Simulation summary

Compound, Space group, Case, experimental value, Theory, Result
cubic SrRuO3, Pm-3m, at 7.5 GPa, SrRuO3 (Pnma) at ambient pressure: volume 12.08 Å³/atom (diffraction), PBEsol, average volume per atom 11.5 Å³/atom
cubic perovskite calcium zirconium trioxide, -, -, -, revPBE, me* 0.54 m_e
In6P5As, P-4m2, -, -, PBEsol, average volume per atom 25.8 Å³/atom
CaPbZr2O6, I-42m, -, -, PBE, hole effective mass (harmonic mean over directions) 1.190 m_e